Calculated properties

GeSi₅N₈ in I4̄ by PBE+D3(BJ) (remark: doubtful: it includes the strain energy of another functional's geometry) -> ΔH_f -0.95 eV per atom
rock-salt LaTe in Fm-3m by GGA-PBE -> average volume per atom 34.1 Å^3/atom [experiment: volume 33.32 Å³/atom (diffraction)]
GaAlNP in Pmm2 by GGA-PBE -> average volume per atom 15.5 Å^3/atom
α-lithium nitride, -3% isotropic strain within the (101̄0) plane by GGA-PBEsol -> theoretical smallest valence-to-conduction band gap at the same k-point 1.472 eV
PdPt₃ in R3̄m by GGA-PBEsol -> electronic density of states near the Fermi level (within about 0.2 eV) 1.805 states/eV per atom, Fermi velocity averaged over the Fermi surface 3.702 10⁵ m/s
Pb3ZrTi2O9 in Pmm2 by r²SCAN -> minimum optical phonon frequency ω_min at the Γ point (imaginary modes negative) 43.02 cm⁻¹, mean electronic dielectric constant ε_∞ 5.838, long-wavelength index of refraction (isotropic average) 2.416
Sn4SSe3 in Cc by MACE-MPA-0 (machine-learned potential) (remark: doubtful: it includes the strain energy of another functional's geometry) -> ΔE relative to the Pm configuration -0.936 meV atom⁻¹
zirconium triselenide, 2D sheet, strained +0.8% along both in-plane axes by optB86b-vdW -> strain energy 1.080 meV atom⁻¹, mean in-plane stress (σ_xx + σ_yy)/2 (negative in compression) 0.896 N/m
NiAuSn₈ in C222, [001] axis strained uniaxially by +3% by vdW-DF2 -> electronic density of states near the Fermi level (within about 0.2 eV) 0.430 states/eV per atom
ZrTi in P-3m1 by GGA-PBE -> electronic density of states near the Fermi level (within about 0.2 eV) 1.032 states/eV per atom, Fermi velocity averaged over the Fermi surface 2.507 10⁵ m/s
Mg6Zn2BN in P4/mmm by GGA-PBE -> ΔH_f -0.02 eV per atom
GaAlAs2 in Cm, -0.75% uniaxial strain along [100] by CHGNet 0.3.0 (machine-learned potential) -> average volume per atom 23.6 Å^3/atom